Formula; Space group; System; Functional; Remark; Result; experimental value
triclinic RbGaBrCl2; P1; -; PET-OMat-S (machine-learned potential); -; "isotropic shear modulus μ (Hill approximation) 2.15 GPa; Hill-averaged Young's modulus 5.70 GPa; Γ-point frequency of the computational cell's topmost phonon branch 340.5 1/cm; mixing energy relative to RbGaCl3 and RbGaBr3 in the C2/m structure -0.405 meV/atom; Voigt-Reuss-Hill Poisson ratio ν_VRH 0.324; longitudinal acoustic velocity (polycrystalline average) 1.739 km/s"; -
Ca2AuO2Br; R-3m; -1.5% biaxial strain in the (0001) plane; LDA; -; cell volume per atom 18.3 Å³/atom; -
PdSn; Pnma; -; revTPSS; doubtful: it includes the strain energy of another functional's geometry; formation enthalpy -0.61 eV atom⁻¹; -
monoclinic YZrN2; C2/m; -; GGA-PBEsol; -; calculated energy gap 0.00 eV; -
hexagonal ScRu6P4; P-6m2; -; HSE; -; density of states within about 0.4 eV of the Fermi energy 0.304 states/eV per atom; -
tetragonal ScZrTe; P4/nmm; -; r²SCAN; -; formation enthalpy -0.85 eV atom⁻¹; -
tetragonal LuBi2O4Cl; P4/mmm; -; GGA-PBEsol; -; softest optical mode frequency at q = 0 (negative if unstable) 57.08 1/cm; -
triclinic CaAlGa3O7; P1; -; r2SCAN+D3(BJ)-ATM; doubtful: it includes the strain energy of another functional's geometry; mixing energy relative to CaGa4O7 and CaAl4O7 in the C2/c structure 2.312 meV/atom; -
rhombohedral Li3Ba2SrP3; R32; -; GGA-PBEsol; -; incompressibility 42 GPa; -
tetragonal MoCu2; P4/mmm; -; GGA-PBEsol; -; formation enthalpy 0.86 eV atom⁻¹; -
hexagonal lead telluride (PbTe); P63/mmc; uniaxial [11-20] strain of +0.8%; GAM; -; cell volume per atom 39.4 Å³/atom; unstrained PbTe (Fm-3m): volume = 33.60 Å³/atom (diffraction)
monoclinic ordered Al0.5Ga0.5NbO4; Cm; -; r²SCAN; -; cell volume per atom 12.1 Å³/atom; -
NaZrS2; R-3m; -; r²SCAN; -; formation enthalpy -1.77 eV atom⁻¹; -
tetragonal CaIrCuSi2; I-4m2; -; SOGGA11; -; formation enthalpy -0.60 eV atom⁻¹; -
BiSbO3; Pna21; +1.5% uniaxial strain along [100]; HSE; -; calculated minimum direct energy gap 3.396 eV; -
trigonal LuAl2Si2; P-3m1; biaxial ε_∥ = -0.8%, (0001) plane; GGA-PBEsol; -; softest optical mode frequency at q = 0 (negative if unstable) 159.3 1/cm; -